HSE predicts that cubic cadmium zinc telluride CdZn3Te4 in #215 has a theoretical min. direct gap of 2.04 eV and a theoretical SOC-corrected band gap of 1.74 eV.
r²SCAN predicts that monoclinic silver tantalate (AgTaO3) in #12 has an atomic volume of 14.3 Å³ per atom. Experimentally, AgTaO3 (R3c) has a volume of 12.10 Å³/atom (diffraction).
r²SCAN predicts that monoclinic Mn-Ni compound MnNi in #11 has a G-modulus of 74 GPa and an elastic modulus (E) of 191 GPa.
DD-r2SCANH predicts that rhombohedral scandium aluminum fluoride ScAlF6 in #148 has a DD-r²SCANH Eg(min. direct) − Eg(fundamental) of 0.00 eV.
a hydrogen-like model (on r2SCAN's band mass) predicts that a Rb_Sr center in tetragonal SrSiP2 in #122 (remark: a hydrogen-like estimate) has an acceptor energy level EA measured from the top of the valence band of 0.03 eV and a min(ET − EV, EC − ET) for the deepest defect level of 0.03 eV.
r²SCAN gives cubic Co-Zn compound Co2Zn3 in #213 a bulk modulus K of 142 GPa.
r²SCAN predicts that rhombohedral TlIn11Th2(BO3)14 in #148 has a net magnetization of 0.00 μB/atom.
r²SCAN predicts that monoclinic AuHf30SnC15TeBr28 in #8 has a theoretical band-gap energy of 0.00 eV.
r2SCAN+rVV10 gives HfIn14Sb15 in I-4 an atomic volume of 34.8 Å³ per atom.
r²SCAN predicts that rhombohedral vanadium palladium carbide V3Pd2C2 in #166 has an enthalpy of formation of -0.48 eV atom⁻¹.
an optimally tuned hybrid (PBE-based) gives orthorhombic Na4Cu2SbP in #38 a tuned fraction of short-range exact exchange of 33.8 % and a position variance ⟨r²⟩ − ⟨r⟩² of the tuning Wannier function of 3.78 Å².
r2SCAN+rVV10 predicts that the orthorhombic magnesium rhodium antimonide MgRhSb(112) surface in #62 has a surface formation energy of 1.07 J/m².
r²SCAN predicts that orthorhombic yttrium manganese silicide Y2MnSi4 in #38 has an atomic volume of 18.6 Å³ per atom.
r2SCAN+rVV10 gives the (201) surface of Sb(BF4)F4 in Cmcm a surface formation energy of 0.12 J/m².
r²SCAN predicts that the hexagonal tungsten ruthenium nitride W2RuN(10-10) surface in #194 has a surface formation energy of 2.29 J/m².
r2SCAN+rVV10 predicts that Sr2Ni2Zn in P-3m1 has a net magnetization of 0.00 μB/atom.
r2SCAN+rVV10 gives tetragonal ZnGe2P2 in #141 an atomic volume of 20.4 Å³ per atom.
GGA-PBEsol predicts that the (201) surface of RaPdSi in P213 has a surface formation energy of 0.92 J/m².
PBEsol+U+V predicts that monoclinic CaVSi2O6 in #15 (element: V) has an average linear-response Hubbard U of 6.54 eV, a mean linear-response V (metal–ligand) of 1.11 eV and a d-orbital contribution to the valence band maximum from PBEsol+U+V of 73 %.
r²SCAN predicts that PbThI6 in P-31c has a G-modulus of 4 GPa and an elastic modulus (E) of 9 GPa.
r²SCAN gives LaNi in Cmcm a G-modulus of 13 GPa and an elastic modulus (E) of 36 GPa.
r²SCAN gives cubic yttrium nickel carbide Y11Ni60C6 in #229 a bulk modulus K of 171 GPa.
r2SCAN+rVV10 predicts that rhombohedral thallium dysprosium sulfide TlDyS2 in #166 has a density of 6.98 g cm⁻³ and a ΔE vs. competing phases of -33 meV/atom.
r²SCAN gives monoclinic HfTi3C3N in #6 a density of 7.31 g cm⁻³, a ΔE vs. competing phases of 38 meV/atom, a cohesive energy Ec of 7.25 eV atom⁻¹ and an electronic density of states at the Fermi level N(EF) of 0.21 per eV per atom.